When the (211) surface of IrZn intermetallic (Pm$\bar{3}$m, no. 221) is calculated with r2SCAN, the work function is 4.9 eV.
When Be2TeSe (Pna21) is calculated with HSE06, the total magnetic moment per atom is 0.0 μB per atom.
We ran r2SCAN on CaMgF$_{4}$ (calcium magnesium fluoride) (I4$_{1}$/a, no. 88) and found that its density ρ is 3.14 g/cm³, its formation energy with respect to competing phases is 57 meV atom⁻¹ and its energy of cohesion is 5.20 eV/atom.
When CaYCuCl$_{6}$ (calcium yttrium copper chloride) (C2, no. 5) is calculated with r²SCAN+rVV10, the volume is 27 Å3/atom.
When BaPbHf$_{2}$O$_{6}$ (barium lead hafnium oxide) (Amm2, no. 38) is calculated with r2SCAN, the total magnetic moment per atom is 0.0 μB per atom.
We ran r²SCAN+rVV10 on NaLu$_{3}$C (sodium lutetium carbide) (P$\bar{3}$m1, no. 164) and found that its total magnetic moment per atom is 0.0 μB per atom.
We ran r2SCAN on Y$_{2}$NiIn intermetallic (Pmc2$_{1}$, no. 26) and found that its E$_{f}$ is -0.5 eV/atom.
We ran r2SCAN on PtPb4 (P4/nbm) and found that its volume is 28 Å3/atom. Experiment gives it a volume of 26.55 Å³/atom (diffraction).
We ran r2SCAN on CsNbB$_{2}$O$_{6}$ (Pmn2$_{1}$, no. 31) and found that its calculated E$_{gap}$ is 3.8 eV.
We ran our DFT code (r²SCAN) on a crystal of GaSb with zinc doping of 10^19.95 per cm³, thermally annealed at 400 °C following 700 °C growth at anion share 0.7 under hydrogen at 10^−1 bar (remark: in holes, at the solubility limit) and found that its log₁₀(doping limit/cm⁻³) is 20.81.
We ran r²SCAN+rVV10 on ThTlPb$_{4}$ intermetallic (P4/mmm, no. 123) and found that its E$_{f}$ is -0.2 eV/atom.
We ran r2SCAN on Rb$_{3}$VO$_{4}$ (rubidium orthovanadate) (P2$_{1}$/m, no. 11) and found that its volume is 20 Å3/atom.
When Pd$_{2}$B (palladium boride) (Pnnm, no. 58) is calculated with r2SCAN, the total magnetic moment per atom is 0.0 μB per atom.
We ran VASP (PBEsol) on ZnTe containing 10^16.65 Li atoms/cm³, grown at 800 °C and anion richness 0.2 (0 = anion-poor, 1 = anion-rich) and found that its log10 of the p-type carrier density in 1/cm³ is 17.85, its acceptor transition level relative to the VBM is 0.0447 eV, its base-10 logarithm of the compensating charge per cubic centimeter is 14.14 and its chemical-potential supersaturation is -0.959 eV.
When K$_{2}$NaMgH$_{5}$ (potassium sodium magnesium hydride) (P4/nmm, no. 129) is calculated with r2SCAN, the density ρ is 1.47 g/cm³, the formation energy with respect to competing phases is 50 meV atom⁻¹ and the energy of cohesion is 2.08 eV/atom.
We ran HSE06 on ZrOSe (P2$_{1}$3, no. 198) and found that its calculated E$_{gap}$ is 3.0 eV.
When TaO(PO$_{4}$) (tantalum oxide phosphate) (P4/n, no. 85) is calculated with r²SCAN+rVV10, the volume is 12 Å3/atom. Experiment gives TaO(PO4) (P21/c) a volume of 14.08 Å³/atom (diffraction).
We ran our DFT code (LDA, rigid bands) on CN|Ge2|CN at +3% strain with 14.5×10¹² holes per cm² and found that its Stark shift ΔE$_{g}$ is -10 meV.
We ran r2SCAN on the Heusler ScNi$_{2}$Ga (331) surface (spin-restricted) and found that its surface energy σ is 1.7 J/m2.
We ran r²SCAN+rVV10 on ThGe (thorium germanide) (Fm$\bar{3}$m, no. 225) and found that its E$_{f}$ is -0.9 eV/atom.
When Ba$_{2}$MnTeO$_{6}$ (Fm$\bar{3}$m, no. 225) is calculated with r²SCAN+U, the density ρ is 6.59 g/cm³ and the formation energy with respect to competing phases is -52 meV atom⁻¹.
We ran r²SCAN+rVV10 on orthorhombic caesium lead chloride (Pnma, no. 62) and found that its volume is 35 Å3/atom. In experiments on CsPbCl3 (Pm-3m), the volume is 35.22 Å³/atom (diffraction).
We ran r2SCAN on NaHf$_{4}$Os$_{3}$Au$_{2}$ intermetallic (P4/mmm, no. 123) and found that its total magnetic moment per atom is 0.0 μB per atom.
We ran r2SCAN on CaInCl$_{3}$ (calcium indium chloride) (Cmcm, no. 63) and found that its E$_{f}$ is -2.0 eV/atom.